hafnium(IV) silicate (HfSiO4) (#65) by GW (G0W0@PBEsol) → computed band-gap energy 3.76 eV; vs observed: HfSiO4 (amorphous): band gap 6.0 eV
β-dizinc pyrophosphate by vdW-DF2 → mean atomic volume 11.5 A^3/atom; vs observed: Zn2P2O7 (C2/c): volume 11.02 Å³/atom (350 K, diffraction)
MgGeBr6, sheet by DFT (LDA) → computed E_g (direct) 1.600 eV
VTiSi4 (#38), uniaxially strained by +3% along [001], zero transverse strain by DFT-PBEsol → density of electronic states g(E) within roughly 0.2 eV on either side of the Fermi level 0.552 states/eV per atom